Calculated properties

formula; symmetry; system; experimental value; method; remark; result
YCd4BiO4; P4/mmm; -; -; DFT-LDA; -; V/N 17.6 Å^3/atom
CuSnO2; P4mm; on the lattice of CdSnO2; -; vdW-DF-cx; -; "N(E) within ~0.2 eV of EF 0.571 states/eV per atom; avg. Fermi velocity vF 2.520 10⁵ m/s"
HfNbCSi; R3m; -; -; SevenNet-l3i5 (machine-learned potential); -; bulk modulus K 171 GPa
K8VO6; Cmc21; -; -; PBE+U; -; largest local spin magnetic moment μ_spin 0.970 Bohr magnetons
WMo3S6Se2; Pm; -; -; PBE0@PBE; -; computed minimum vertical band gap 2.577 eV
MoSb; P6_3/mmc; -; -; GGA-PBEsol; -; N(E) within ~0.2 eV of EF 0.609 states/eV per atom
Na2InPb; F-43m; -; -; DFT-LDA; -; "N(E) within ~0.2 eV of EF 0.625 states/eV per atom; avg. Fermi velocity vF 6.500 10⁵ m/s"
VMoSSeTe2; P3m1; at 1 GPa; -; PBE+D3(BJ); -; "cell length a 3.349 Å; unit-cell parameter c 25.31 Å; mass density 6.932 g/cm³; mean distance to the closest neighbouring atom 2.522 Å; minimum first-shell distance around Mo 2.419 Å; longest center-to-vertex distance in the Mo coordination polyhedron 2.715 Å"
HfWO5; I4mm; -; -; GGA-PBE; -; electron band mass 0.46 m₀
CdCoF4; Cmmm; spins alternating (110) planes; -; HSE03; doubtful: the run may have ended in a false, metastable or unconverged electronic or spin state; largest local spin magnetic moment μ_spin 2.783 Bohr magnetons
Zr2Ti2Hf3Si5; C2; -; -; GGA-PBE; -; N(E) within ~0.4 eV of EF 0.698 states/eV per atom
Li2RbBiI6; Fm-3m; -; -; GGA-PBEsol; -; electron band mass 0.51 m₀
SiWO4; Cmmm; -; -; GGA-PBEsol; -; V/N 9.4 Å^3/atom
Co3NiSi8; C2/m; +1.5% biaxial strain in the (100) plane; -; GGA-PBE; -; "N(E) within ~0.4 eV of EF 0.297 states/eV per atom; energy relative to the unstrained structure 6.050 meV/atom; avg. in-plane stress (+ = tension) 4.821 GPa"
Mg2GaAl3O8; C2/m; -; -; MACE-MPA-0 (machine-learned potential); -; "GH 108.4 GPa; modulus of elasticity (Hill average) 273.3 GPa; polycrystalline Poisson's ratio ν (Hill average) 0.260; speed of sound (longitudinal, polycrystalline) 9.200 km/s; shear sound speed (polycrystalline) 5.240 km/s; elastic-constant Debye temperature TD 809.5 K"
SnGeSSe; R3m; -; -; MACE-MPA-0 (machine-learned potential); -; V/N 24.6 Å^3/atom
elpasolite Cs2LiLaCl6; -; at 1 GPa; -; PBEsol+D3(BJ); -; V/N 27.3 Å^3/atom
TaTiN; P31m; -; -; r²SCAN; -; V/N 12.7 Å^3/atom
TaVMoO8; P1; P1 order with 100% unlike pairs; -; r²SCAN+rVV10; -; V/N 13.1 Å^3/atom
Hf2N2O; P-1; -; -; SevenNet-l3i5+D3(BJ) (machine-learned potential); -; relative energy vs. P2/c ordering -0.175 meV/atom
Au3Ag4In5; P3m1; -; -; DFT-LDA; doubtful: it includes the strain energy of another functional's geometry; formation energy from the elements 0.05 eV per atom
MgHgSeTe; Pmm2; on the lattice of MgMnSeTe; -; r²SCAN; -; computed energy gap 0.91 eV
SnSiO4; F-43m; -; -; DFT-LDA; -; electron band mass 0.48 m₀
In8WSSe6; P3m1; at 1.5 GPa; -; r²SCAN+rVV10; -; volumetric change -3.967 %
Cu4In3GaO8; P-3m1; -; -; GGA-PBEsol; -; V/N 13.0 Å^3/atom
WSnS2Te2; Imm2; -; -; SevenNet-l3i5 (machine-learned potential); doubtful: it relaxed to a cell whose proportions differ from the given one's by over 8%; V/N 29.3 Å^3/atom
Ca2OI2; Cmmm; -; -; r²SCAN+D3(BJ); doubtful: it includes the strain energy of another functional's geometry; formation energy from the elements -2.25 eV per atom
L12 Pt3Sn; Pm-3m; at 6 GPa; Pt3Sn (Pm-3m) at ambient pressure: volume 16.00 Å³/atom (diffraction); DFT-LDA; -; V/N 15.3 Å^3/atom
GeSi3; P3m1; +1.2% biaxial strain in the (0001) plane; -; GGA-PBE; doubtful: the gap is so narrow that the bands may be inverted; electron band mass 0.31 m₀
cubic SrTiO3; Pm-3m; +1.5% uniaxial strain along [001]; unstrained SrTiO3 (cubic perovskite, Pm-3m): highest zone-centre phonon 546.1 cm⁻¹ (single crystal, 300 K, FTIR reflectivity); GGA-PBE; without LO-TO splitting; highest Γ-point phonon frequency 508 cm⁻¹
NaLaSn2O6; P4/mmm; -; -; GGA-PBE; -; electron band mass 0.20 m₀
Zn2NBr; -; 2D sheet; -; GGA-PBE; -; "mean distance to the closest neighbouring atom 2.107 Å; distance between the outermost atomic planes 3.670 Å; cell length a 3.535 Å; mean Br-site bond distance (CN = 3) 2.567 Å"